Calculated properties

We ran PBE0 on NiAl2GeO6 (R3) and found that its E_form is -2.39 eV atom⁻¹. When AlSi4C4N (P3m1) is calculated with DFT (r2SCAN), the E_form is -0.54 eV atom⁻¹. We ran DFT (r2SCAN) on Na2B5C2N3 (C2) and found that its E_form is -0.80 eV atom⁻¹. When Ba₂CaH₂O₂ (I4/mmm, tetragonal) is calculated with hybrid DFT (HSE06), the E_form is -1.78 eV atom⁻¹. We ran r²SCAN+rVV10 on K₂Ba₂Te₃ (P4/nmm, tetragonal) and found that its E_form is -1.67 eV atom⁻¹. When Sc₂Rh₃Hg₂ (P4/mmm, tetragonal) is calculated with DFT (r2SCAN), the E_form is -0.60 eV atom⁻¹. When AcTaO4 (Cmc21) is calculated with hybrid DFT (HSE06), the E_form is -3.36 eV atom⁻¹. When Ni₂Ir (Immm, orthorhombic) is calculated with DFT (r2SCAN), the E_form is 0.02 eV atom⁻¹. When Ca5Al6V4O24 (C2) is calculated with hybrid DFT (HSE06), the E_form is -2.90 eV atom⁻¹. We ran DFT (r2SCAN) on KLa₂AuTe₆ (P4/nmm, tetragonal) and found that its E_form is -1.19 eV atom⁻¹. When ordered Mg₀.₅Hg₀.₅Te (P3m1, trigonal) is calculated with r²SCAN+rVV10, the E_form is -0.58 eV atom⁻¹. We ran DFT (r2SCAN) on Bi₂BeS₄ (P2₁/c, monoclinic) and found that its E_form is -0.53 eV atom⁻¹. We ran PBE0 on GdAl₂₃Si₆O₄₈ (Pm, monoclinic) and found that its E_form is -3.06 eV atom⁻¹. When Zn₅Al₁₈O₃₂ (R3m, rhombohedral) is calculated with hybrid DFT (HSE06), the E_form is -2.86 eV atom⁻¹. When Zr₂Fe₂GeSi (P-6, hexagonal) is calculated with DFT (r2SCAN), the E_form is -0.64 eV atom⁻¹. When Pd₇Bi₈ (P-3m1, trigonal) is calculated with r²SCAN+rVV10, the E_form is -0.27 eV atom⁻¹. We ran DFT (r2SCAN) on CoGe (P-62m) and found that its E_form is -0.07 eV atom⁻¹. When Ca₃LaSb₃ (R-3, rhombohedral) is calculated with r²SCAN+rVV10, the E_form is -1.19 eV atom⁻¹. We ran DFT (r2SCAN) on KMnS₂ (I-42d, tetragonal) and found that its E_form is -1.10 eV atom⁻¹. We ran DFT (r2SCAN) on ordered RhIn₀.₅Al₀.₅ (P4/mmm, tetragonal) and found that its E_form is -0.82 eV atom⁻¹. We ran r²SCAN+rVV10 on HgSn₇Se₁₄ (R-3, rhombohedral) and found that its E_form is -0.41 eV atom⁻¹. When BaCa₃Te₄O₁₆ (P2, monoclinic) is calculated with DFT (r2SCAN), the E_form is -1.94 eV atom⁻¹. When V8O15 (C2/m) is calculated with DFT (r2SCAN), the E_form is -2.56 eV atom⁻¹. Experiment gives V8O15 (P-1) a formation enthalpy of -5490 kJ/mol (powder, 298.15 K, combustion calorimetry). We ran r²SCANh on Ag₂CdSnTe₂Se₂ (Fmm2, orthorhombic) and found that its E_form is -0.37 eV atom⁻¹.